Within r²SCAN, SnSiO4 (space group Cmmm) (under uniaxial strain of -1.6% in the [100] direction) is found to have an atomic volume of 9.8 A^3/atom.
Within PBE+D3, Ag2CO3 (space group P21/m) is found to have an atomic volume of 13.0 A^3/atom. When Ag2CO3 (P21/m) is measured, the volume is 12.57 Å³/atom (diffraction).